First-principles data

## rubidium potassium ruthenium fluoride (RbKRuF6) [#149]
r²SCAN results
separation of the valence-band edges of the two spin channels: 0.72 eV

## Ti3Mn3SiAs2 [#189]
r²SCAN results
ρ × λ (worst axis): 32.5 ×10⁻¹⁶ Ω m²
spin polarization of the current: -3 %

## strontium calcium magnesium fluoride (SrCaMg2F8) [#82]
r²SCAN results
calculated lowest direct bandgap: 7.78 eV

## thallium mercury telluride (Tl2Hg3Te4) [#15]
r2SCAN+rVV10 results
bulk modulus: 25 GPa

## mercury vanadium bromide (HgVBr2) [#13]
r2SCAN+U+rVV10 results
hole density-of-states effective mass: 1.7 m0
hole effective density of states (Nv) at 300 K: 5.7e+19 cm^-3
separation of the two highest valence bands in the VBM spin channel: 0.10 eV

## HfZrPd2Cu2In2 [#115]
r²SCAN results
principal component of the electric field gradient at the copper site: -0.43 ×10²¹ V/m²
Cu quadrupolar asymmetry parameter ηQ: 0.85
abs(CQ) for Cu: 2.28 MHz
highest-frequency Cu NQR line: 1.27 MHz

## lithium uranium tin chloride (Li2USnCl8) [#2]
r2SCAN+U results
heat of formation: -1.81 eV atom⁻¹

## TiPdZn [P4/nmm]
r²SCAN results
interband ε2 at 0.5 eV: 41
interband ε2 at 0.75 eV: 35
interband ε2 at 1 eV: 28
interband ε2 at 1.25 eV: 27
interband ε2 at 1.5 eV: 24
interband ε2 at 2 eV: 32

## palladium tin arsenide (Pd8SnAs2) [#2]
r²SCAN results
plasma frequency: 3.64 eV
RMS Fermi velocity: 4.79 ×10⁵ m/s
resistivity–mean free path product (ρλ): 19.1 ×10⁻¹⁶ Ω m²
minimum plasma frequency: 3.03 eV
Drude plasma energy (maximum over directions): 4.06 eV
resistivity scaling figure of merit ρλ for the best axis: 16.6 ×10⁻¹⁶ Ω m²

## TlZnSbCl6 [#149]
r2SCAN+rVV10 results
calculated direct band gap with SOC: 3.21 eV

## calcium cadmium fluoride (CaCd4F10) [#139]
r²SCAN results
conduction-band effective mass: 0.50 m0

## Sc2HBr3 [#12]
r2SCAN+rVV10 results
electronic DOS at the Fermi energy: 0.26 per eV per atom

## LaNiRhSnAs [#129]
r²SCAN results
volume: 19.5 Å³/atom

## copper gold antimonide (CuAuSb) [#129]
r²SCAN results
average volume of copper atoms by Bader partitioning: 11.8 Å³
average volume of gold atoms by Bader partitioning: 21.9 Å³
average volume of antimony atoms by Bader partitioning: 22.2 Å³

## SrRuO3 [P63/mmc]
r²SCAN results
maximum spin moment within an atomic sphere: 0.78 Bohr magnetons
avg. spin splitting (VBM − 1 eV to VBM): 0.018 eV
average spin splitting in the lowest 1 eV of unoccupied states: 0.003 eV
largest transport spin polarization: 0.0 %
min E(other magnetic orders) − min E(altermagnetic orders): 28 meV per magnetic atom
expt.: SrRuO3 (Pnma): ordered moment = 1.4 μB (for Ru, neutron powder diffraction)

## rubidium potassium titanium chloride (Rb2KTiCl6) [#71]
HSE06 results
largest unsigned sphere-projected magnetic moment among titanium sites: 0.82 Bohr magnetons